First-principles data

formula  symmetry  case  theory  remark  result  experimental value
Cu₂HfZr₃  P2/m  +1.5% [001]/[010] shear strain  vdW-DF-cx  -  DOS within ~0.4 eV of EF 0.660 states/eV per atom; E(ε) − E(0) 0.860 meV per atom; shearing stress 1.010 GPa  -
N₅Nb₂Ta₂Ti  C2/m  -  SevenNet-l3i5 (machine-learned potential)  without LO-TO splitting  highest phonon wavenumber at q = 0 (without LO–TO splitting) 540 1/cm  -
hcp Ir  P6₃/mmc  -  GGA-PBE  -  volume per atom 14.5 Å3/atom  Ir (Fm-3m): volume = 14.15 Å³/atom (diffraction)
SrPbZr2O6  Pmm2  -  MACE-MPA-0 (machine-learned potential)  -  lowest optical phonon frequency at Γ (imaginary shown as negative) 50.20 1/cm  -